{"formula": "Y3BiO2S4", "sg": "Cm, #8", "xc": "r²SCAN+D3(BJ)", "remark": "doubtful: it includes the strain energy of another functional's geometry", "formation energy per atom [eV/atom]": -2.44}
{"formula": "Cu2HgSiSeTe3", "sg": "Cm, #8", "case": "under uniaxial strain of -2.4% in the [100] direction", "xc": "r2SCAN meta-GGA", "strain-induced change in total energy [meV atom⁻¹]": 2.984, "σ_uniaxial (tensile > 0) [GPa]": -1.511}
{"formula": "TaIrTiAl", "sg": "F-43m, #216", "xc": "HSE06 hybrid DFT", "remark": "not the ground state", "calculated band gap [eV]": 0.00}
{"formula": "CrTiWN3", "sg": "P3m1, #156", "xc": "PET-OMat-S (machine-learned potential)", "elastic constant C44 [GPa]": 70.18, "Poisson's ratio (Hill)": 0.265, "longitudinal sound speed in the polycrystalline material [km s⁻¹]": 6.604, "transverse wave speed cT in a polycrystalline solid [km s⁻¹]": 3.734, "ΘD (elastic) [K]": 583.2}
{"formula": "rhombohedral Se", "sg": "R-3", "case": "at 6 GPa", "measured": "Se (P3221) at ambient pressure: smallest direct gap 1.95 eV (at an unstated temperature)", "xc": "r²SCAN+D3(BJ)", "calculated direct band gap [eV]": 1.171}
{"formula": "chalcopyrite copper indium telluride", "measured": "density 6.1 g/cm³ (chalcopyrite), a = 6.179, c = 12.365 Å (chalcopyrite, 298 K)", "xc": "r2SCAN meta-GGA", "calculated density [g/cm³]": 5.936, "mean nearest-neighbour distance [Å]": 2.646, "unit cell dimension a [Å]": 6.233, "c-axis length [Å]": 12.49, "average of the 4 shortest interatomic distances from the Te site [Å]": 2.706}
{"formula": "Rb2Mg2PSb", "sg": "P4mm", "xc": "evGW0@r²SCAN", "calculated band gap [eV]": 2.17}
{"formula": "Mg2ScZn", "sg": "P4mm, #99", "xc": "r2SCAN meta-GGA", "intrinsic resistivity at 300 K [uOhm cm]": 17.3}